Computed values

## Hf4Pd2AgAu5 in #107
DFT-PBEsol results
volume: 17 Å³/atom

## Mg4Hf3ZrRh4Ga4 in #215
DFT (r2SCAN) results
volume: 17 Å³/atom

## Cs4SnPb3Br12 in #87
MACE-MPA-0 (machine-learned potential) results
volume: 42 Å³/atom

## rock-salt CdO
r2SCAN+D3(BJ) results
volume: 13 Å³/atom
experiment: volume = 12.94 Å³/atom (diffraction)

## TiP2O6F2 in #147
vdW-DF3-opt2 results
volume: 13 Å³/atom

## Gd2S3-type Y2O3
DFT (r2SCAN) results
volume: 13 Å³/atom
experiment: Y2O3 (Ia-3): volume = 15.07 Å³/atom (298 K, diffraction)

## Sc3TaNb2C6 in #12
DFT-PBEsol results
volume: 11 Å³/atom

## Ag3TeSe2SF in #8
DFT (r2SCAN) results
volume: 25 Å³/atom

## Ba6IrPt in #148
DFT (r2SCAN) results
volume: 49 Å³/atom

## CdZn4O5 in #82
MACE-MPA-0 (machine-learned potential) results
volume: 13 Å³/atom

## Hf5TaAg2 in P-4m2
DFT-PBEsol results
volume: 19 Å³/atom

## In3Te2S2 in #2
DFT-PBEsol results
volume: 26 Å³/atom

## ZrRuSi in #11
SevenNet-l3i5 (machine-learned potential) results
remark: doubtful: it relaxed to a cell whose proportions differ from the given one's by over 8%
volume: 16 Å³/atom
experiment: ZrRuSi (P-62m): volume = 15.78 Å³/atom (diffraction)

## antiperovskite Sc3InN in Pm-3m
DFT (r2SCAN) results
volume: 18 Å³/atom
experiment: volume = 17.60 Å³/atom (diffraction)

## ZrTiSn in P4/nmm
DFT (r2SCAN) results
volume: 21 Å³/atom

## Sr5SnS6 in #12
DFT (r2SCAN) results
volume: 27 Å³/atom